First-principles data

At the vdW-DF3-opt1 level, the indium bismuth selenide In2BiSe [Cmmm] shows an electronic density of states near the Fermi level (within about 0.4 eV) of 0.360 states/eV per atom.

At the hybrid DFT (HSE06) level, LiCd2GaSe3S [P1] shows a calculated band gap of 2.0 eV.

At the GW (G0W0 from PBE) level, RuPt intermetallic [P4/mmm] (shear strain of +1.12% between the [001] and [100] directions) shows a calculated band gap of 0.0 eV.

According to DFT (PBEsol), Ta2MoGe2Si4 [C2] (at 6 GPa) has a cell volume per atom of 14 Å³/atom.

According to DFT (r2SCAN), the potassium titanium nitride K2TiN2 [P-3m1] has an electronic density of states near the Fermi level (within about 0.2 eV) of 0.456 states/eV per atom, a single-crystal elastic constant C11 of 145.1 GPa, a single-crystal elastic constant C12 of 43.99 GPa, a single-crystal elastic constant C13 of 2.83 GPa, a single-crystal elastic constant C33 of 36.87 GPa and a single-crystal elastic constant C44 of -0.11 GPa.

At the DFT (r2SCAN) level, ZrNbPd12Sb2 [I4/mmm] (+0.8% uniaxial strain along [100]) shows a unit-cell edge length c of 7.903 Å, a ρ of 11.06 g/cc, an average distance from each atom to its closest neighbor of 2.781 Å, a minimum distance from Zr to its nearest neighbors of 2.798 Å, a longest Zr bond length in the first coordination shell of 2.856 Å and an average transverse strain of -0.297 %.

At the SevenNet-l3i5+D3(BJ) (machine-learned potential) level, geikielite (MgTiO3) [R-3] (-1.5% uniaxial strain along [0001]) shows an energy relative to the unstrained structure of 1.556 meV atom⁻¹ and a uniaxial normal stress (compression negative) of -3.232 GPa.

According to DFT (PBEsol), In2Cu2Sn3 intermetallic [I4/mmm] has a ΔEf of 0.1 eV/atom.

According to DFT (LDA), the chromium vanadium zirconium nitride CrVZrN3 [P3m1] (biaxial ε∥ = -0.75%, (0001) plane) has a cell volume per atom of 9 Å³/atom.

At the GAM level, AgGa6Sn intermetallic [P4/mmm] shows an electronic density of states near the Fermi level (within about 0.2 eV) of 0.392 states/eV per atom.

At the HSE12 level, BaMn2Sn2 intermetallic [I4/mmm] shows a cell volume per atom of 28 Å³/atom.

At the rVV10 level, C6H4ClN3 [P-1] shows a cell volume per atom of 10 Å³/atom. Experimentally, C6H4ClN3 (P-1) has a volume of 10.63 Å³/atom (100 K, diffraction).

According to PBEsol+D3, SrHOF [P6_3mc] has an average electron effective mass of 0.49 mₑ.

At the WC level, CaHfCl6 [R-3] (remark: doubtful: it includes the strain energy of another functional's geometry) shows a ΔEf of -2.1 eV/atom.

According to mBEEF, Ti3Fe4In intermetallic [P4/mmm] has a R at 589 nm of 55.50 %, an index of refraction n for 589 nm light of 5.057, an absorption index k at 589 nm of 2.961, an index of refraction n for 193 nm light of 1.141 and an absorption index k at 193 nm of 2.287.

At the rVV10 level, C22H18O2 [P-1] (at a pressure of 2 GPa) shows a cell volume per atom of 8 Å³/atom. Experiment gives C22H18O2 (P-1) at ambient pressure a volume of 9.35 Å³/atom (100 K, diffraction).